- ordered Hg0.5Zn0.5S0.5Se0.5 [R3m, #160]: DFT (r2SCAN) average volume per atom 24 Å3/atom
- PtMn [Pm-3m], on the lattice of NiMn: hybrid DFT (HSE06) (remark: without LO-TO splitting) ω_max(Γ) 290 cm-1
- intermetallic Ag3Al [R-3m, #166]: DFT (r2SCAN) average volume per atom 17 Å3/atom
- BeAg2TiSe4 [I-42m]: DFT (PBEsol) c13 56.38 GPa, c33 77.92 GPa, c44 9.83 GPa, ν_VRH 0.418, longitudinal sound velocity vl (polycrystalline) 3.845 km/s, transverse sound velocity vt of the polycrystalline aggregate 1.446 km/s
- Sr2Si3Al [P-6m2, #187], using the Sr2Ga3Al cell parameters: HISS (remark: doubtful) electronic density of states near the Fermi level (within about 0.2 eV) 0.405 states/eV per atom
- SnTl2Se2O8 [R-3m, #166]: DFT (r2SCAN) calculated bandgap energy 3.3 eV
- RbK2Cu3P2 (rubidium potassium copper phosphide) [R-3m, #166]: DFT (r2SCAN) (remark: doubtful) electron band mass 0.41 m0
- ordered Hg0.25Mg0.75S0.5Se0.5 [Pmm2, #25]: DFT (PBEsol) static dielectric constant 10
- Pb3SnS4 (lead tin sulfide) [R-3m, #166], biaxially strained by -1.2% in the (0001) plane: DFT (PBEsol) softest optical mode frequency at q = 0 (negative if unstable) 40.85 cm-1
- ZnScAlSe3Te [P1, #1]: DFT (r2SCAN) static dielectric constant 10
- BaMg3La2 [P4/mmm]: hybrid DFT (HSE06) average volume per atom 35 Å3/atom
- Y3NiAl3Ge2 (yttrium nickel aluminum germanide) [P-62m, #189]: AM05 average volume per atom 19 Å3/atom [measured: volume = 19.31 Å³/atom (diffraction)]
- MgSnPSb [I2_12_12_1, #24]: DFT (LDA) E_f -0.2 eV atom⁻¹
- ordered BaZr0.5Ti0.5N2 [I-4, #82], using the Ba2HfZrN4 cell parameters: DFT (r2SCAN) (remark: without LO-TO splitting) ω_max(Γ) 788 cm-1
- IrSi2 [Cmce]: DFT (PBEsol) calculated bandgap energy 0.0 eV
- NaReCl6 (sodium rhenium chloride) [R-3, #148]: DFT (PBEsol) near-EF spin polarization 99.99 %, arithmetic mean of the Voigt and Reuss shear moduli 2.90 GPa, isotropic Young's modulus in the Voigt–Reuss–Hill (VRH) scheme 7.55 GPa, c11 6.93 GPa, c12 3.21 GPa, c13 5.08 GPa
- Ag3Tl2BiO6 (silver thallium bismuth oxide) [C2/m, #12], under biaxial strain of +1.6% in the (100) plane, other dimensions fixed: TASK calculated lowest direct bandgap 2.054 eV
- Pt5Pd3 [R-3m]: optB88-vdW E_f 0.0 eV atom⁻¹
- SrPbSO6 [P312, #149]: SevenNet-l3i5+D3(BJ) (machine-learned potential) E_f -1.4 eV atom⁻¹
- ZrIrCuIn [F-43m]: DFT (PBEsol) (remark: without LO-TO splitting) ω_max(Γ) 189 cm-1
- AlIn2B2As5 [Cm, #8]: DFT (PBEsol) (remark: doubtful: the gap is so narrow that the bands may be inverted) harmonic mean of the directional hole effective masses 0.075 m0
- intermetallic YZr3 [P6_3/mmc, #194]: hybrid DFT (HSE06) calculated bandgap energy 0.0 eV
- Ca3Ta2O8 [C2/m]: DFT (r2SCAN) (remark: doubtful: two programs disagree under PBEsol) mean nearest-neighbour distance 1.945 Å, unit-cell parameter a 10.44 Å, cell length b 5.918 Å, unit-cell parameter c 6.686 Å, cell angle beta (conventional cell) 113.2 °, mean bond length between the Ta site and its 4 nearest neighbours 1.852 Å
- C15 TaV2 [Fd-3m, #227]: DFT (r2SCAN) average volume per atom 15 Å3/atom [measured: volume = 15.29 Å³/atom (diffraction)]